Simulation summary

Compound & Symmetry & Functional & Volume [Å³ per atom] & expt. \\
\hline
orthorhombic In$_3$GaAlP$_5$ & Imm2 & GGA-PBEsol & 23.2 & - \\
trigonal In$_6$As$_3$SbP$_2$ & P31m & SevenNet-l3i5 (machine-learned potential) & 29.5 & - \\
trigonal Ag$_2$In$_3$ & P$\bar{3}$m1 & PET-OMat-S (machine-learned potential) & 24.0 & - \\
chalcopyrite silver gallium telluride & - & r²SCAN & 30.7 & volume 29.51 Å³/atom (diffraction) \\
monoclinic K$_2$Na$_3$Ag$_3$Se$_4$ & Cm & GGA-PBE & 29.0 & - \\
monoclinic LaScTaNbO$_8$ & C2 & DFT-LDA & 11.8 & - \\
monoclinic HfSi (hafnium monosilicide) & C2/c & PET-OMat-S (machine-learned potential) & 17.1 & HfSi (Pnma): volume 16.97 Å³/atom (diffraction) \\
tetragonal Ba$_2$ZrTiO$_6$ & P4/mmm & GGA-PBEsol & 13.6 & - \\
vacancy-ordered double perovskite cesium hexachlorostannate & - & r²SCAN & 32.0 & volume 30.78 Å³/atom (diffraction) \\
monoclinic Bi$_2$Sb$_2$SeTe$_5$ & Pm & PET-OMat-S+D3(BJ) (machine-learned potential) & 31.8 & - \\
cubic Zn$_3$CdSe$_4$ & P$\bar{4}$3m & Stillinger-Weber (force field) & 23.9 & - \\
Zn2SeTe & R3m & PET-MAD-S 1.6+D3(BJ) (machine-learned potential) & 25.1 & - \\
monoclinic AsSb$_3$Se$_6$ & Cm & MACE-MPA-0+D3(BJ) (machine-learned potential) & 25.1 & - \\
HfZrTi2Si3Ge & Pm & GGA-PBE & 16.6 & - \\
tetragonal Al$_4$AsP$_3$O$_{16}$ & I$\bar{4}$ & MACE-MPA-0 (machine-learned potential) & 16.6 & - \\
triclinic PbGeSi$_{10}$ & P1 & GFN1-xTB (tight binding) & 23.6 & - \\
cubic zirconium nitride & - & GGA-PBEsol & 11.8 & volume 11.99 Å³/atom (diffraction) \\
rhombohedral Pt$_3$Te$_4$S$_2$ & R3 & PET-OMat-S (machine-learned potential) & 23.9 & - \\
orthorhombic MgPtZn & Imma & PET-MAD-S 1.6 (machine-learned potential) & 16.1 & - \\
orthorhombic MgCrO$_4$ (magnesium chromate) & Cmcm & MACE-MPA-0 (machine-learned potential) & 12.7 & volume 11.78 Å³/atom (diffraction) \\
monoclinic InGa$_3$AlP$_4$As & Cm & DFT-LDA & 21.2 & - \\
6H-zinc sulfide & - & r²SCAN & 19.6 & ZnS (10-layer polytype, P63mc): volume 19.76 Å³/atom (diffraction) \\
rhombohedral Sb2Se3 & R-3m & SevenNet-l3i5+D3(BJ) (machine-learned potential) & 25.9 & Sb2Se3 (Pnma): volume 27.09 Å³/atom (diffraction) \\
ordered In₀.₂₅Ga₀.₂₅Al₀.₅N & #156 & GGA-PBEsol & 11.9 & - \\
tetragonal SrHBr (strontium hydride bromide) & P4/nmm & GGA-PBEsol & 20.8 & volume 21.99 Å³/atom (diffraction) \\
monoclinic SnPtS$_4$ & P2/m & PBE+D3(BJ) & 20.0 & - \\
trigonal HfZr$_2$N$_3$ & P$\bar{3}$m1 & GGA-PBEsol & 11.6 & - \\
monoclinic Mg$_3$ZnCdO$_5$ & P2/m & SevenNet-0 (machine-learned potential) & 10.6 & - \\
Zr2MoW3N6 & Cm & GGA-PBEsol & 10.6 & - \\
orthorhombic Cd$_4$Se$_3$Te & Pmm2 & DFT-LDA & 28.9 & - \\
cubic Au$_2$AlGa$_3$ & Pn$\bar{3}$m & SevenNet-l3i5 (machine-learned potential) & 19.6 & - \\
tetragonal SiS$_2$ (silicon disulfide) & P4$_2$/nmc & PBE+D3(BJ) & 20.4 & SiS2 (I-42d): volume 21.34 Å³/atom (diffraction) \\